DFT results

## chalcopyrite CdSnAs2
DFT-PBEsol results
wavenumber of the lowest-lying optical phonon at the Brillouin zone centre (negative if imaginary): 38.95 cm⁻¹

## CdZnS2 [P-4m2], -1.2% equibiaxial strain in (001)
Stillinger-Weber (force field) results
wavenumber of the lowest-lying optical phonon at the Brillouin zone centre (negative if imaginary): 133.4 cm⁻¹

## zinc-blende AlAs, +2% equibiaxial strain in (111)
DFT-PBEsol results
wavenumber of the lowest-lying optical phonon at the Brillouin zone centre (negative if imaginary): 338.6 cm⁻¹
Tr(κL)/3 at 300 K: 68.94 W m⁻¹ K⁻¹
κph(300 K) perpendicular to the c axis: 68.64 W m⁻¹ K⁻¹
κL along the c axis at 300 K: 69.53 W m⁻¹ K⁻¹
average lattice thermal conductivity of the isotopically pure crystal at 300 K: 68.94 W m⁻¹ K⁻¹
experiment: unstrained AlAs (F-43m): thermal conductivity 91 W/(m K) (300 K, handbook value); unstrained AlAs (sphalerite, F-43m): thermal conductivity 84 W/(m K) (300 K); unstrained AlAs (zincblende, F-43m): thermal conductivity 0.8 W/(cm K)

## cubic BAs [F-43m], +3.6% strain along [111], no Poisson relaxation
PET-MAD-S 1.6 (machine-learned potential) results
wavenumber of the lowest-lying optical phonon at the Brillouin zone centre (negative if imaginary): 629.6 cm⁻¹

## hcp Ag
DFT-PBE results
wavenumber of the lowest-lying optical phonon at the Brillouin zone centre (negative if imaginary): 65.23 cm⁻¹

## Al2NP [Pmc21]
DFT-PBEsol results
wavenumber of the lowest-lying optical phonon at the Brillouin zone centre (negative if imaginary): 130.2 cm⁻¹

## BeZnS2 [P-4m2]
DFT-PBEsol results
wavenumber of the lowest-lying optical phonon at the Brillouin zone centre (negative if imaginary): 142.4 cm⁻¹
mean clamped-ion dielectric constant: 5.737
average linear thermal expansion coefficient at 300 K: 6.491 ×10⁻⁶ K⁻¹
basal-plane linear expansion coefficient α⊥ at 300 K: 6.372 ×10⁻⁶ K⁻¹
αc at 300 K: 6.728 ×10⁻⁶ K⁻¹
Gruneisen gamma at 300 K: 0.828

## tetragonal Pt2Si, +3% equibiaxial strain in (001)
revPBE results
wavenumber of the lowest-lying optical phonon at the Brillouin zone centre (negative if imaginary): 147.7 cm⁻¹